DFT results

## AuCu3-type Sn3Th
GGA-PBEsol results
volume: 25.8 A^3/atom
measured: volume = 26.31 Å³/atom (diffraction)